DFT results

| Formula | Symmetry | System | Theory | Remark | Result | observed |
|---|---|---|---|---|---|---|
| fluorite CaF₂ | - | +1.5% uniaxial strain parallel to [110] | PBE+D3(BJ) | - | volume 13.7 Å³ per atom | unstrained CaF2 (Fm-3m): volume 13.59 Å³/atom (diffraction) |
| ScInAl2N4 | P3m1 | at 1.5 GPa | GGA-PBEsol | without LO-TO splitting | ω_max(Γ) 759 cm⁻¹ | - |
| M'-YTaO₄ | P2/c | (001) plane strained biaxially by +1.6%, remaining dimensions unchanged | GGA-PBE | - | frequency of the lowest Γ-point optical mode (negative values denote imaginary frequencies) 84.67 cm⁻¹; average high-frequency dielectric constant 4.584; n∞ (orientational average) 2.141 | - |
| Ti₂Fe₄SnC | P4/mmm | biaxial ε∥ = -2.4%, (100) plane | DFT-LDA | - | calculated energy band gap 0.00 eV | - |
| TiYAl₂O₆ | P-3m1 | - | SevenNet-0 (machine-learned potential) | - | bulk elastic modulus 179 GPa | - |
| Al3NPAs | P3m1 | - | GGA-PBE | doubtful | elastic stiffness coefficient c44 39.35 GPa; isotropic Poisson ratio (VRH) 0.329; empirical-model Hv 5.199 GPa; polycrystalline P-wave velocity 6.612 km s⁻¹; polycrystalline shear wave velocity 3.337 km s⁻¹; θD^el 425.2 K | - |
| LaAuAl3 | I4mm | - | BLYP | - | N(E) within ~0.2 eV of EF 0.294 states/eV per atom | - |
| AuIn₄ | Ccce | biaxial ε∥ = -0.75%, (001) plane | MACE-MPA-0 (machine-learned potential) | - | E(ε) − E(0) 0.408 meV per atom; mean in-plane normal stress in the tension-positive convention -0.341 GPa | - |
| NbWGeSi₃ | Cm | at 2 GPa | r²SCAN | - | longest Nb–X distance (X = first-shell neighbor) 2.712 Å; relative change in volume ΔV/V0 -1.001 % | - |
| SnGe₅Si₂ | P3m1 | P3m1 configuration, 40% heteroatomic pairs | r²SCAN | - | lattice parameter a 4.031 Å; cell parameter along the c axis 13.31 Å; crystallographic density Dx 4.770 g/cm^3; mean distance to the closest neighbouring atom 2.444 Å | - |
| PbGeBiAs | R3m | biaxial ε∥ = +0.75%, (10-10) plane | DFT-LDA | - | volume 27.4 Å³ per atom | - |
| SrCaTa₂O₆ | Imm2 | biaxial ε∥ = -1.2%, (001) plane | r²SCAN | - | calculated energy band gap 0.00 eV | - |
| GaAlO3 | Cm | +2% biaxial strain in the (100) plane | HSE06@PBE | - | calculated energy band gap 4.55 eV | GaAlO3 (alloy, R-3c): band gap 6.45 eV (film, XPS energy-loss onset) |
| Sr₂NbTiO₆ | P4/mmm | +4.5% shear, axes [110] and [001] | DFT-LDA | - | calculated energy band gap 0.00 eV | - |
| TiReS₂Te₂ | P-6m2 | at 1 GPa | rev-vdW-DF2 | - | N(E) within ~0.2 eV of EF 0.919 states/eV per atom | - |
| MnS | R-3m | -0.8% uniaxial strain along [0001] | WC | - | magnetic moment 0.00 Bohr magnetons per atom | - |
| CrVO₄ | Cmmm | - | GGA-PBE | - | N(E) within ~0.2 eV of EF 0.359 states/eV per atom; spin polarization near the Fermi level 98.11 %; maximum site-projected spin moment 2.311 Bohr magnetons | CrVO4 (Cmcm): ordered moment 2.1 μB (powder, for Cr, 4.2 K, low-resolution neutron diffraction) |
| CoNiB₂ | P4/mmm | - | MACE-MPA-0 (machine-learned potential) | - | frequency of the lowest Γ-point optical mode (negative values denote imaginary frequencies) 138.6 cm⁻¹ | - |
| Zr₃Si₃N₈ | R3 | - | PET-OMAD-S (machine-learned potential) | - | elastic stiffness coefficient c44 71.77 GPa; isotropic Poisson ratio (VRH) 0.300; polycrystalline P-wave velocity 7.276 km s⁻¹; polycrystalline shear wave velocity 3.887 km s⁻¹; θD^el 570.7 K | - |
| La₂YAl₃O₉ | P4/mmm | biaxial ε∥ = -0.75%, (001) plane | GGA-PBE | doubtful | direction-averaged hole mass mh (harmonic mean) 0.970 m_0 | - |
| InGa2AlSe6 | R3 | - | GGA-PBEsol | - | volume 22.1 Å³ per atom | - |
| merenskyite (PdTe₂) | - | - | r2SCAN+rVV10 | - | volume 24.6 Å³ per atom | volume 23.90 Å³/atom (113 K, diffraction) |
| WMo₂VTe₈ | Pm | - | r2SCAN+rVV10 | - | N(E) within ~0.4 eV of EF 0.348 states/eV per atom | - |
| InGaPAs | Cm | +3% biaxial strain in the (001) plane | HSE06@PBE | doubtful: the step to a band edge, which was taken from another method's bands, may not hold here | calculated energy band gap 0.00 eV | - |